Formula	Symmetry	observed	Method	Cell volume per atom [Å³ per atom]
LaCuAl3	I4mm	-	DFT (PBEsol)	19.2
Sc4As2S3	C2	-	r2SCAN+rVV10	20.8
Pd2O(SO4)	I41/a	-	r2SCAN+rVV10	11.8
NiZnAsBr	P3m1	-	r2SCAN+rVV10	18.5
Cs4Ag2VPS8	P-1	-	hybrid DFT (HSE06)	33.0
MnNi6Be3Si2	P4/mmm	-	DFT (r2SCAN)	10.0
Co2InAlO6	Pna21	-	r2SCAN+U	9.9
Mg2BeSi3N6	P1	-	DFT (r2SCAN)	9.8
CoGaAl2	Cm	-	DFT (r2SCAN)	14.3
SnP2S6	R3	-	DFT (r2SCAN)	24.0
Li3HTeO5	P-1	-	DFT (r2SCAN)	9.3
copper molybdate	Cmcm	CuMoO4 (P-1): volume = 11.13 Å³/atom (diffraction)	r2SCAN+U	12.8
SrCuIn5	P4/nmm	-	DFT (r2SCAN)	25.5
Hf5Fe2Cu	P4/mmm	-	DFT (r2SCAN)	17.6
CaCuVOF6	Ima2	-	DFT (r2SCAN)	14.3
PbZn(OH)6	R-3	-	r2SCAN+rVV10	8.7
Nb3InBi	I4mm	-	r2SCAN+rVV10	22.2
Re4Os5B	P-6m2	-	DFT (LDA)	13.2
Mn2HfSe4	Cmmm	-	r2SCAN+rVV10	22.3
Nb6GaC4	Cmcm	-	DFT (r2SCAN)	13.0
GdCuO2	R-3m	-	DFT (r2SCAN)	16.0
Ni2Au2Se5	Pca21	-	r2SCAN+rVV10	18.6
PtWSe4	P312	-	rev-vdW-DF2	22.2
Co2Ru5	Cmcm	-	DFT (r2SCAN)	12.8
Y2TaPdS6	P21/c	-	r2SCAN+rVV10	19.6
TaN	P-6m2	TaN (P6/mmm): volume = 11.31 Å³/atom (diffraction)	DFT (PBEsol)	10.6
BaHfSe3	P63cm	-	r2SCANh	29.0
Nb2V5BeSiB4	P4/mcc	-	DFT (r2SCAN)	11.0
SbTe3	Im-3m	-	r2SCAN+rVV10	31.4
Ag2GaIO6	R-3	-	r2SCAN+rVV10	11.2
Co2ZnB	P-6m2	-	DFT (r2SCAN)	10.0
NiTcO3	R3c	-	r2SCAN+U	10.4